Computed values

formula & symmetry & system & functional & remark & result & lab value \\
\hline
Nb5C2N3 & Immm, No. 71 & - & DFT-LDA & - & near-Fermi-level density of states (DOS, window half-width ≈ 0.2 eV) 0.414 states/eV per atom & - \\
Sc2InGaO6 & R3, No. 146 & +1.5% biaxial strain in the (0001) plane, other dimensions held & GGA-PBEsol & doubtful & mh* (harmonic average over directions) 2.406 m_0 & - \\
SrCa2F6 & P-3m1, No. 164 & - & PET-MAD-S 1.6 (machine-learned potential) & without LO-TO splitting & highest optical phonon frequency at Γ 386 cm⁻¹ & - \\
2H-zinc monosulfide & - & - & PW91 & - & calculated bandgap 2.1 eV & band gap 3.91 eV (2H, 2 K, gap at Gamma) \\
CoCuTe4 & P2_1/c, No. 14 & +1.5% biaxial strain in the (001) plane & GGA-PBEsol & - & calculated bandgap 0.0 eV & - \\
TiWRu2N2 & P4mm, No. 99 & - & PET-OMat-S (machine-learned potential) & - & E_f 0.1 eV atom⁻¹ & - \\
manganous oxide & R-3m, No. 166 & - & GGA-PBEsol & - & volume per atom 10 A^3/atom & MnO (Fm-3m): volume 10.96 Å³/atom (diffraction) \\
Y3Sc4GaN8 & Pmmm, No. 47 & -1% uniaxial strain along [100] & HSE06+D3(BJ)-ATM & - & calculated direct band gap 1.129 eV & - \\
Sr2HfSnO6 & P4/m, No. 83 & - & GGA-PBEsol & - & theoretical density 7.030 g/cm^3; ⟨dNN⟩ 2.167 angstrom; lattice constant a 5.695 angstrom; unit cell dimension c 4.140 angstrom; average distance from the Sr site to its 8 nearest neighbors 2.732 angstrom & - \\
SnGe3O8 & Pmmm, No. 47 & +3% biaxial strain in the (001) plane & PET-MAD-S 1.6 (machine-learned potential) & - & strain energy Es 33.94 meV atom⁻¹; mean biaxial stress (tension positive) 16.83 GPa & - \\
Co5Pd2 & C2/m, No. 12 & +3% biaxial strain in the (100) plane & MACE-MPA-0 (machine-learned potential) & - & strain energy Es 19.74 meV atom⁻¹; mean biaxial stress (tension positive) 7.866 GPa & - \\
Sn2Al & I4/mmm, No. 139 & -4.5% uniaxial strain along [110] & r2SCAN+rVV10 & - & calculated bandgap 0.0 eV & - \\
CsTlP2S6 & Imm2, No. 44 & +2.4% biaxial strain in the (100) plane, other dimensions held & GGA-PBEsol & - & ⟨dNN⟩ 2.297 angstrom; shortest S–neighbor distance in the first coordination shell 1.981 angstrom; first-shell S bond distance (max.) 2.152 angstrom & - \\
CaAl2HfO6 & Imm2, No. 44 & +1.2% uniaxial strain along [100] & PET-OMAD-S (machine-learned potential) & - & volume per atom 10 A^3/atom & - \\
cubic zirconium(IV) oxide & - & - & GGA-PBEsol & - & E − E(P21/c) 47.01 meV atom⁻¹ & - \\
lithium metagermanate & Cmc2_1, No. 36 & -2.4% biaxial strain in the (001) plane & GGA-PBEsol & - & first-shell Li bond distance (max.) 2.071 angstrom; perpendicular strain ε⊥ along the (001) normal 1.670 % & - \\